compound & space group & case & measured & method & result \\
\hline
rhombohedral CuLuO2 & R-3m & biaxial ε_∥ = -1%, (10-10) plane & - & r2SCAN & strain energy E_s 2.695 meV per atom; mean in-plane stress σ_∥ (positive = tensile) -3.016 GPa \\
BaAu2SnS4 & I222 & - & - & r2SCAN & mean atomic volume 26.8 Å³ per atom \\
rhombohedral CaRaSe2 & R-3m & - & - & PET-MAD-S 1.6 (machine-learned potential) & bulk modulus B_0 41 GPa \\
tetragonal niobium monophosphide (NbP) & I41md & - & - & LDA & mean density of states in a window of roughly ±0.4 eV centred on E_F 0.258 states/eV per atom \\
monoclinic PdRb2AsP & P21/m & biaxial ε_∥ = -2.4%, (001) plane & - & PBEsol & strain energy E_s 3.332 meV per atom; mean in-plane stress σ_∥ (positive = tensile) -0.808 GPa \\
hexagonal In3BO3 & P63/m & - & - & PBEsol & bulk modulus B_0 9 GPa \\
tetragonal Ga2CuLiSe4 & I-42m & uniaxial strain ∥ [100]: +0.5% & - & DSH & calculated direct band gap 2.134 eV \\
tetragonal cadmium(II) selenide (CdSe) & P42/mnm & - & CdSe (P63mc): volume = 28.05 Å³/atom (diffraction) & AM05 & mean atomic volume 30.1 Å³ per atom \\